Computed values

compound & space group & case & observed & method & remark & result \\
\hline
Ru$_2$Co$_3$Ni$_3$ & #99 & - & - & PBEsol & - & density of states within about 0.2 eV of the Fermi energy 1.585 states/eV per atom; spin polarization around the Fermi energy -6.41 %; highest spin magnetic moment among all atomic sites 1.121 μB \\
WMoN2 & P-3m1 & +2.4% biaxial strain in the (10-10) plane, other dimensions held & - & PBE & - & average nearest-neighbour interatomic distance 2.217 Å; shortest bond length from Mo to its first coordination sphere 2.230 Å; maximum distance from Mo to its first-shell neighbors 2.237 Å \\
Fe3Ag & Pm-3m & - & - & WC & - & net magnetization 1.9 μ_B/atom \\
α-Mg$_3$Sb$_2$ & - & (10$\bar{1}$0) in-plane biaxial strain of -1% & unstrained Mg3Sb2 (P-3m1): volume = 26.18 Å³/atom (diffraction) & PBEsol & - & volume 26 Å³ per atom \\
CuGaW$_2$O$_8$ & #15 & keeping the CuInW$_2$O$_8$ lattice & - & PBEsol & - & average nearest-neighbour interatomic distance 1.900 Å; average nearest-neighbor distance at the 6-coordinate Ga site 2.042 Å \\
Zn$_4$GeSiO$_8$ & #82 & - & - & SevenNet-0 (machine-learned potential) & - & stiffness matrix element C44 56.00 GPa; Voigt-Reuss-Hill Poisson ratio ν$_{VRH}$ 0.355; aggregate compressional wave velocity V$_P$ 6.046 km/s; S-wave velocity of the polycrystalline material 2.870 km/s; Debye temperature from elastic constants 417.2 K \\
NaLiTa$_2$S$_6$ & #155 & - & - & SevenNet-l3i5+D3(BJ) (machine-learned potential) & - & volume 20 Å³ per atom \\
SrCaTi$_2$O$_6$ & #225 & - & - & PBE & - & calculated VBM–CBM gap 1.8 eV \\
Ag2GaAlO4 & C2/m & - & - & rSCAN & - & volume 11 Å³ per atom \\
CeCo3Ag2 & P6/mmm & - & - & PET-OMat-S (machine-learned potential) & - & volume 17 Å³ per atom \\
fcc Ag & - & - & volume = 17.05 Å³/atom (293 K, diffraction) & RPBE & - & volume 19 Å³ per atom \\
Ga$_5$AlSb$_6$ & #146 & - & - & PBEsol & - & volume 29 Å³ per atom \\
rock-salt LiF & - & ε_[001] = -0.8%, uniaxial & - & PBEsol & doubtful & hole eff. mass (directional harmonic avg.) 2.431 mₑ \\
MgAl2S2Se2 & R-3m & - & - & LDA & - & volume 22 Å³ per atom \\
RuNi$_3$ & #59 & applied [001]–[100] shear of +2.25% & - & LDA & - & density of states within about 0.2 eV of the Fermi energy 1.750 states/eV per atom; energy relative to the unstrained structure 1.292 meV per atom; shear stress τ 1.657 GPa \\
SrLaZnTaO6 & F-43m & - & - & PBEsol+U & - & volume 13 Å³ per atom \\
CoSi & Pmmn & - & - & PBE & - & volume 11 Å³ per atom \\
GeSi3O8 & Cmmm & +1.6% biaxial strain in the (001) plane & - & TPSS & - & volume 9 Å³ per atom \\
wolframite-type ScTaO$_4$ & #13 & - & - & PBE & - & calculated VBM–CBM gap 4.0 eV \\
InGa$_5$NAs$_5$ & #156 & - & - & PBEsol & - & volume 22 Å³ per atom \\
BiI$_3$ & #147 & (0001) in-plane biaxial strain of +2.4% & unstrained BiI3 (R-3): smallest direct gap = 1.96 eV (single crystal, spectroscopic ellipsometry) & LDA & - & calculated smallest valence-to-conduction band gap at the same k-point 2.184 eV \\
CdZn$_5$S$_3$Se$_3$ & #156 & - & - & GLLB-SC & - & calculated VBM–CBM gap 2.1 eV \\
AlBN$_2$ & #187 & at 2 GPa & - & rVV10 & - & volume 12 Å³ per atom \\
MgSnO$_2$ & #6 & - & - & LDA & doubtful: it includes the strain energy of another functional's geometry & formation energy -1.9 eV per atom \\